{"formula": "Y5AgCu2", "sg": "I4/mcm, tetragonal", "case": "neutral C in an interstitial position (C_i), 32-atom cell", "xc": "r²SCAN", "displacement d_max of the most displaced host atom [Å]": 0.353}
{"formula": "PbCdZn2Se4", "sg": "I-4", "xc": "r2SCAN+SOC", "remark": "doubtful: it includes the strain energy of another functional's geometry", "ΔHf [eV per atom]": -0.65}
{"formula": "Ca3Ir4Sn4", "sg": "I-43m, cubic", "case": "(100) surface plane, 8.0 Å film", "xc": "r2SCAN+SOC", "electronic DOS in a window of about ±0.2 eV centered on the Fermi energy [states/eV per atom]": 0.674}
{"formula": "Ge2SeTe", "sg": "Pmc21, orthorhombic", "case": "nanosheet, 1 layer", "xc": "rev-vdW-DF2", "cleavage energy [J m⁻²]": 0.43}
{"formula": "Rh2PdZn3", "sg": "P4/mmm", "xc": "GGA-PBEsol", "ΔHf [eV per atom]": -0.46}
{"formula": "TaSnSe2", "sg": "P-6m2", "case": "(11-20) surface, 6.8 Å film", "xc": "GGA-PBEsol", "WF [eV]": 4.36}
{"formula": "fully lithiated graphite (LiC6)", "xc": "GGA-PBEsol", "electronic DOS in a window of about ±0.2 eV centered on the Fermi energy [states/eV per atom]": 0.160}
{"formula": "Si7C3", "sg": "I-4m2", "case": "neutral Si vacancy (site 3 of 4), 50-atom cell", "xc": "mBEEF", "electronic DOS in a window of about ±0.4 eV centered on the Fermi energy [states/eV per atom]": 0.052}
{"formula": "BaTl2Cr2O8", "sg": "R-3m", "case": "neutral Tl-on-Cr antisite, 26-atom cell, from the pure elements", "xc": "GGA-PBEsol", "remark": "doubtful: the cell isn't fully relaxed", "E_form [eV]": 10.83}
{"formula": "InGaTe3", "sg": "C2", "xc": "MACE-MPA-0 (machine-learned potential)", "atomic volume [Å3/atom]": 35.1}
{"formula": "Zn2TiO4", "sg": "P4322, tetragonal", "xc": "r²SCAN", "unit cell dimension a [Å]": 6.011, "c-axis lattice parameter [Å]": 8.397, "measured": "a = 6.007, c = 8.415 Å (powder XRD)"}
{"formula": "IrAl3", "sg": "Cmcm", "xc": "vdW-DF2", "remark": "doubtful: it includes the strain energy of another functional's geometry", "ΔHf [eV per atom]": -0.61}